Computed values

C1b NiMnSb
functional: PBEsol
near-Fermi-level density of states (DOS, window half-width ≈ 0.2 eV): 0.246 states/eV per atom
average Fermi velocity: 8.010 10⁵ m/s
DOS spin polarization near E$_{F}$: 92.93 %
largest local spin magnetic moment μ$_{spin}$: 3.522 μ_B
experiment: ordered moment = 3.85 μB (for Mn, XMCD sum rules)

RuIr$_{4}$Co$_{3}$ [P2]
functional: PET-OMat-S (machine-learned potential)
formation enthalpy: 0.05 eV per atom

alpha-Ga2O3 [R-3c]
functional: PBEsol
length of lattice vector a: 5.005 Å
c: 13.45 Å
density: 6.400 g/cm³
avg. NN distance r$_{NN}$: 1.932 Å
shortest bond length from O to its first coordination sphere: 1.932 Å
distance from O to its farthest first-shell neighbor: 2.078 Å
experiment: a = 4.979, c = 13.429 Å (α (corundum type), 297 K, X-ray diffraction), density = 6480 kg/m³ (α)

BaCaTa$_{2}$O$_{6}$ [P4/mmm], at 10 GPa
functional: LDA
near-Fermi-level density of states (DOS, window half-width ≈ 0.2 eV): 0.230 states/eV per atom

BaMg4Si3 [P4/mmm]
functional: PBEsol
remark: doubtful: it includes the strain energy of another functional's geometry
formation enthalpy: -0.30 eV per atom

niobium dioxide [I4$_{1}$/a], -1.6% [001] uniaxial strain
functional: r²SCAN
length of lattice vector a: 9.739 Å
c: 5.896 Å
density: 5.934 g/cm³
avg. NN distance r$_{NN}$: 1.955 Å
shortest bond length from O to its first coordination sphere: 1.928 Å
distance from O to its farthest first-shell neighbor: 2.165 Å
experiment: unstrained NbO2 (tetragonal, I41/a): density = 5.9 g/cm³ (theoretical density)

MoVTe$_{4}$ [P-6m2]
functional: optB88-vdW
magnetic moment per atom: 0.16 μB per atom

InB$_{2}$As$_{3}$ [P-3m1], at 4.5 GPa
functional: PBE+D3(BJ)
near-Fermi-level density of states (DOS, window half-width ≈ 0.4 eV): 0.355 states/eV per atom